Calculated properties

| compound | space group | case | expt. | theory | remark | result |
|---|---|---|---|---|---|---|
| dipotassium peroxide | Cmce | no spin | K2O2 (Cmce): formation enthalpy -494.1 kJ/mol (298.15 K) | r²SCAN | - | formation energy -1.18 eV/atom |
| AgCd₂GaTe₂S₂ | Fmm2 | - | - | r2SCAN+rVV10 | - | bulk modulus 52 GPa |
| Cs₂TiAs₂O₈(100) | Pnma | - | - | the study of adsorption in HSE06+D4 (starting from r2SCAN's structures) | - | adsorption energy of H by HSE06+D4 -0.05 eV |
| LiAgSiF₆ | P3̄1c | - | - | r2SCAN+rVV10 | - | magnetic moment 0.00 μB/atom |
| Na₂Ir₂O₇ | Imma | - | - | r²SCAN | - | elongation of the equilibrium shape 1.03; flatness of the equilibrium shape 1.03; mean surface energy of the equilibrium shape 0.769 J/m²; formation energy of a 5 nm particle -0.995 eV per atom |
| Zn₄O₃S(110) | I4̄2m | - | - | r2SCAN+rVV10 | - | surface energy 1.02 J/m2 |
| Si(CN2)2 | Pn-3m | - | - | r²SCAN | - | calculated least direct gap 4.83 eV |
| UOs2Si2 | I4/mmm | - | - | PBEsol | - | volume 16.1 Å³/atom |
| cobalt(II) metaphosphate | C2/c | - | volume 11.84 Å³/atom (diffraction) | r2SCAN+U+rVV10 | - | volume 11.7 Å³/atom |
| ScTi2Sn | Cmcm | - | - | r2SCAN+rVV10 | - | volume 20.3 Å³/atom |
| δ-Ni2Al3 | P-3m1 | - | - | r²SCAN | - | root-mean-square Fermi velocity 7.95 10⁵ m/s; plasma frequency along a 5.75 eV; plasma frequency along b 5.75 eV; plasma frequency along c 4.46 eV |
| Zr₄SiC₂(131) | Cmcm | - | - | r2SCAN+rVV10 | - | surface energy 2.24 J/m2 |
| Sc30Ta6N35S | Cm | no spin | - | r²SCAN | - | formation energy -2.05 eV/atom |
| OsAl₃₁ | Pm3̄m | - | - | r²SCAN | - | density 3.38 g/cm³; energy above competing phases 25 meV/atom; states at Fermi level 0.33 per eV per atom |
| Hf₂Zr₂N₃(001) | C2/m | - | - | r²SCAN | on (001), next to Hf | barrier to splitting adsorbed H2O in r2SCAN 0.06 eV; transition-state energy for splitting H2O in r2SCAN -1.027 eV |
| tetraarsenic triselenide | Pnma | - | - | r2SCAN+rVV10 | - | volume 28.4 Å³/atom |
| RbLa20Ag3S32 | I-4 | - | - | r2SCANh | - | formation energy -2.34 eV/atom |
| BaMg2Sb2 | P-3m1 | - | - | derived from a search for surface states (r2SCAN+rVV10) | - | share of the crystal's semilocal gap that the face keeps 100 % |
| MoNi₂Ir | Pnma | - | - | r²SCAN | - | magnetic moment 0.00 μB/atom |
| Sc₄CS₂ | R3̄m | - | - | r2SCAN+rVV10 | - | largest atomic moment 0.33 μB; magnetisation 0.13 T; size of the spin polarisation at Fermi level 20 %; lead of parallel spins over the best other order 7 meV per magnetic atom |
| ScAsTe | P4/nmm | - | - | r2SCAN+rVV10 | - | mean surface energy of the equilibrium shape 0.55 J/m²; share of the equilibrium shape on its main form of face 47 %; flatness of the equilibrium shape 2.05; elongation of the equilibrium shape 1; sphericity of the equilibrium shape 0.834; formation energy of a 5 nm particle -1.007 eV per atom |
| TmPdGa5 | P4/mmm | (102) surface | - | r²SCAN | - | surface energy 0.98 J/m2 |
| kesterite Cu₂BeSnSe₄ | - | - | - | DD-r2SCANH with spin-orbit coupling | - | calculated band gap 0.97 eV |
| Hg2Ni2OF6 | Fd-3m | element: Ni | - | r2SCAN+U+V (U and V by linear response) | - | largest moment of an atom by r2SCAN+U+V 1.76 μB |
| Ca₇TiIr₁₆O₄₈(1̄11) | C2/m | - | - | r²SCAN | - | surface energy 0.96 J/m2 |
| MgIrGe | Pnma | - | - | r²SCAN | - | density 9.81 g/cm³; energy above competing phases -43 meV/atom; cohesive energy 4.76 eV/atom; states at Fermi level 0.36 per eV per atom |
| L11 PtCu | R-3m | (01-12) surface | - | RPBE | on (01−12), next to Cu and Pt | barrier to splitting gaseous O2 in RPBE 0.06 eV; barrier to splitting adsorbed O2 in RPBE 0.53 eV; transition-state energy for splitting O2 in RPBE 0.06 eV; energy of O2's fragments side by side in RPBE -1.31 eV |
| aluminium arsenide(110) | - | - | AlAs (F-43m): ionisation energy 6 eV | r2SCAN+rVV10 | - | ionization potential 5.63 eV |
| scheelite-type SrZnF₄ | - | - | - | r2SCAN+rVV10 | - | density 4.49 g/cm³; energy above competing phases 22 meV/atom; cohesive energy 4.63 eV/atom |
| Hg₂CdS₃(010) | Cc | - | - | r2SCAN+rVV10 | - | surface energy 0.42 J/m2 |
| CdAl₄Sb₄S | R3m | neutral sulfur vacancy (V_S), S-rich | - | r2SCAN+rVV10 | - | formation energy 3.45 eV |
| Ba5In4Te4S7 | Imm2 | (010) surface | - | r2SCAN+rVV10 | - | surface energy 0.33 J/m2 |